Calculations on HfCl2 [P63/mmc] with r2SCAN+rVV10 yield a volumetric mass density of 6.66 g cm⁻³, an energy relative to competing phases of 13 meV/atom and a cohesive energy of 4.98 eV per atom. Calculations on a (0001)-oriented surface of Ni2Pt2As5 [P-6m2] with RPBE yield an energy of hydrogen adsorption with the revised Perdew–Burke–Ernzerhof (RPBE) functional of 0.02 eV. Calculations on Pd8CuAg5Hg2 [C2/m] with r2SCAN-L yield a volumetric mass density of 11.68 g cm⁻³ and a DOS at EF of 0.49 per eV per atom. With ensemble Monte Carlo (on r2SCAN's valleys corrected by HSE06), we obtain for ScGa4N5 [Cmc2_1] (bands: hse06, direction: fastest, kelvin: 300, field: 100, length: 50) a maximum of the electron velocity–field curve of 2.32 10⁷ cm/s, a field E at which electron vd reaches 90% of v_max of 140 kV/cm, an electric field at peak electron drift velocity of 210 kV/cm, a drop in electron drift velocity from its peak to its value at twice the peak field of 44 %, an electron drift velocity at 100 kV/cm of 1.86 10⁷ cm/s and an average energy per electron in an electric field of 100 kV/cm of 0.083 eV. Calculations on the (210) surface of Ca2Bi2O7 [Pnma] with r²SCAN (remark: may be polar) yield a surface energy per unit area of 1.0 J/m^2. With r2SCAN+rVV10, we obtain for a (0001)-oriented surface of Pb2MgCdTe2O12 [P-3] an ionization energy (IE) calculated with a semilocal XC functional of 7.94 eV and a semi-local DFT electron affinity (EA) of 6.43 eV. Calculations on 2H-aluminum nitride with HSE yield a calculated band gap of 5.6 eV. As measured, it has a band gap of 6.28 eV (hexagonal, 0 K). With r²SCAN, we obtain for CaYbS2 [R-3m] a formation enthalpy of -2.5 eV per atom. Calculations on K2Na2Hg3MoS8 [P2] with r2SCAN+rVV10 yield a volumetric mass density of 4.44 g cm⁻³, an energy relative to competing phases of 70 meV/atom and a cohesive energy of 3.08 eV per atom. Calculations on NbVO4 [Pbcn] with HSE yield a mean atomic volume of 11 Å³/atom. With r2SCAN+rVV10, we obtain for Gd20O23(O2)7 [C2/m] a volumetric mass density of 8.08 g cm⁻³, an energy relative to competing phases of 39 meV/atom and a cohesive energy of 6.66 eV per atom. With r2SCAN+rVV10, we obtain for TlCuSc2SeS3 [P2/m] a formation enthalpy of -1.5 eV per atom. Calculations on La2PtSe2 [Pnma] with HSE yield a calculated lowest direct bandgap of 1.34 eV and a calculated fundamental gap including spin–orbit effects of 0.82 eV. With r2SCAN+rVV10, we obtain for cesium nitrate [R-3c] a mean atomic volume of 22 Å³/atom. Measurements on CsNO3 (P31) find a volume of 18.00 Å³/atom (diffraction). Calculations on lithium gallium sulfide [P3m1] with r²SCAN (remark: or more) yield a largest principal effective mass of holes of 50 m0. With r²SCAN, we obtain for TlV8Se14S2 [Pmm2] a mean atomic volume of 26 Å³/atom.